Calculated properties

digallium trisulfide (Imm2, No. 44) (-0.5% biaxial strain parallel to (001)) was studied in HSE, where its calculated band-gap energy equals 2.65 eV. When unstrained Ga2S3 (monoclinic, Cc) is measured, the band gap is 3.05 eV (single crystal, 300 K, thermoreflectance). Within LDA, cobalt disilicide (I4/mcm, No. 140) is found to have a formation enthalpy of -0.50 eV/atom. In the lab, CoSi2 (Fm-3m) shows a formation enthalpy of -24.6 kcal/mol (298 K). Mg₂Cd₃S₄Se (R3m, No. 160) was studied in r²SCAN, where its conduction-band effective mass equals 0.20 m0. InScY₂N₄ (Cmmm, No. 65) (-3% uniaxial deformation along [010]) was studied in SevenNet-l3i5 (machine-learned potential) (remark: without LO-TO splitting), where its highest phonon wavenumber at q = 0 (without LO–TO splitting) equals 606 cm^-1.